First-principles data

SrMg$_{2}$Sb$_{2}$O$_{8}$ (P$\bar{3}$) was studied in mBJ, where its CBM effective mass equals 0.69 m_e.
intermetallic YAu$_{4}$Hg$_{2}$ (I4/mmm) was studied in LDA, where its formation energy equals -0.35 eV atom⁻¹.
Within PBEsol+DMFT, intermetallic Ni$_{5}$Ag$_{4}$ (I4/mmm) is found to have a largest persistent d-electron local moment in the paramagnet of 0.423 μB, a largest instantaneous d-shell magnetic moment of 1.019 μB and a quasi-particle mass in units of the bare band mass of 2.929.
ordered Hg$_{0.5}$Mg$_{0.5}$Te (P3m1) was studied in LDA, where its CBM effective mass equals 0.04 m_e.
Within PBEsol, SbGa$_{3}$P$_{4}$ (P3m1) is found to have a DOS within ~0.2 eV of E$_{F}$ of 0.323 states/eV per atom.
ordered Ta$_{0.5}$Nb$_{0.5}$Pt$_{7}$ (P$\bar{1}$) was studied in SevenNet-0 (machine-learned potential), where its cell volume per atom equals 15.9 A^3/atom.
Within r2SCAN, LaNiO3 (R-3c) (+1.2% uniaxial strain along [1-100]) is found to have a lattice constant a of 5.461 Å, a cell length c of 13.09 Å, a mass per unit volume of 7.318 g cm⁻³, a ⟨d$_{NN}$⟩ of 2.033 Å, a shortest Ni–X distance (X in the first shell) of 1.917 Å and a longest Ni bond length in the first coordination shell of 1.941 Å. Experiment gives unstrained LaNiO3 (rhombohedral perovskite, R-3c) a = 5.457, c = 13.146 Å. Experiment gives unstrained LaNiO3 (rhombohedral, R-3c) a density of 7.219 g/cm³.
Within PBEsol, CrNbCN (P4/mmm) ((001) plane strained biaxially by +2.4%) is found to have a lattice constant a of 3.149 Å, a cell length c of 4.157 Å, a mass per unit volume of 6.883 g cm⁻³, a ⟨d$_{NN}$⟩ of 2.079 Å, a shortest C–X distance (X in the first shell) of 2.079 Å and a longest C bond length in the first coordination shell of 2.227 Å.
Within PBEsol, CoNi3TaGe (P3m1) is found to have a DOS within ~0.2 eV of E$_{F}$ of 0.728 states/eV per atom.
the strontium molybdenum oxide SrMoO$_{4}$ (I4$_{1}$/amd) was studied in r2SCAN+rVV10, where its cell volume per atom equals 16.6 A^3/atom. When SrMoO4 (I41/a) is measured, the volume is 14.64 Å³/atom (298 K, diffraction).
Within r2SCAN, Sn$_{6}$SSe$_{4}$Te (Cm) (at 4.5 GPa) is found to have a cell volume per atom of 25.6 A^3/atom.
Within PBEsol, the hafnium tin oxide HfSn$_{3}$O$_{8}$ (P422) is found to have an onset of the high-absorption region (α ≥ 10/μm) of 3.419 eV, a R at 589 nm of 17.92 %, a RI at 589 nm of 2.463, a k (589 nm) of 0.094, a RI at 193 nm of 2.318 and a k (193 nm) of 0.768.